MoIrZn (P4mm); HISS+SOC; calculated band gap: 0.00 eV
Ba4SSe3 (Cmmm); HSE06; calculated band gap: 2.91 eV
ordered AgTe0.25S1.75 (P1), +3.6% biaxial strain in the (001) plane; DD-RSH-CAM; calculated band gap: 2.74 eV
InSbGeS4 (R3m); r2SCAN+rVV10; calculated band gap: 1.00 eV
SrLaRh2N2 (P-4m2); PBEsol+DMFT; calculated band gap: 0.00 eV
CuSbSn (P4/nmm); HSE06; calculated band gap: 0.00 eV
ZrAgGa2 (P4/mmm), -1.5% biaxial strain in the (001) plane; r2SCAN; calculated band gap: 0.00 eV
Pt2AgAu5 (I4/mmm); HSE06; calculated band gap: 0.00 eV
Mg2HgZnS4 (R3m); PBEsol; calculated band gap: 1.06 eV
Al3PAs2 (P3m1), +2% uniaxial strain along [1-100], other dimensions held; PBEsol; calculated band gap: 1.23 eV
Sc2CrAuC (P4/mmm), at 4 GPa; r2SCAN+rVV10; calculated band gap: 0.00 eV
Ru2AgCu3 (Amm2), at 6 GPa; HSE06; calculated band gap: 0.00 eV
HfZrMoRh (P4mm), at 3 GPa; LDA; calculated band gap: 0.00 eV
RbKPdBr3Cl (Pm); HSE06; calculated band gap: 2.77 eV
Nb2MoPt (Fm-3m); LAK; calculated band gap: 0.00 eV
IrTeBr (P3m1); HSE06+D3(BJ); calculated band gap: 1.66 eV
Cs2TlInTe2 (Pm), 2 + 2 superlattice; AK13; calculated band gap: 2.25 eV
MgAg2SiS4 (I-42m), on the lattice of MgAg2GeS4; vdW-DF3-opt1; calculated band gap: 1.32 eV
Sc2AlF9 (P-3m1), -1.6% biaxial strain in the (0001) plane; HSE06; calculated band gap: 8.98 eV
NbPtGa (F-43m), -1% uniaxial strain along [001]; HSE06; calculated band gap: 1.02 eV
ZnHgSe2 (Cm); HSE06; calculated band gap: 0.93 eV
TaVSi2Sb2 (P4mm); MN12-SX; calculated band gap: 0.00 eV
Ta7In (Fm-3m), on the lattice of Zr7In; PBEsol; calculated band gap: 0.00 eV
FrPdH (Cmcm); BEEF-vdW; calculated band gap: 1.02 eV
Ba2PbSnSe3S (Pm), on the lattice of Ba2CaSnSe3S; r2SCAN; calculated band gap: 1.60 eV
Ba4SbI2Cl3 (Cm); HSE06; calculated band gap: 1.98 eV
lithium metatitanate (Li2TiO3) (Cmmm), on the lattice of Li2ZrO3; PBEsol; calculated band gap: 1.68 eV
AgCuCdGeSeS3 (P1); SOGGA; calculated band gap: 0.24 eV
InB2As3 (Imm2); r2SCAN; calculated band gap: 0.35 eV
ordered Hf0.5Ti0.5Au (P4mm); HSE12; calculated band gap: 0.00 eV
InAl4N5 (I-4); GW (G0W0 from r2SCAN); calculated band gap: 4.38 eV [expt.: Al0.8In0.2N (alloy, P63mc): band gap 4.24 eV (film, along c, 300 K, spectroscopic ellipsometry)]
TaNb2Si3C6 (P3m1), on the lattice of TaTi2Si3C6; r2SCAN; calculated band gap: 0.00 eV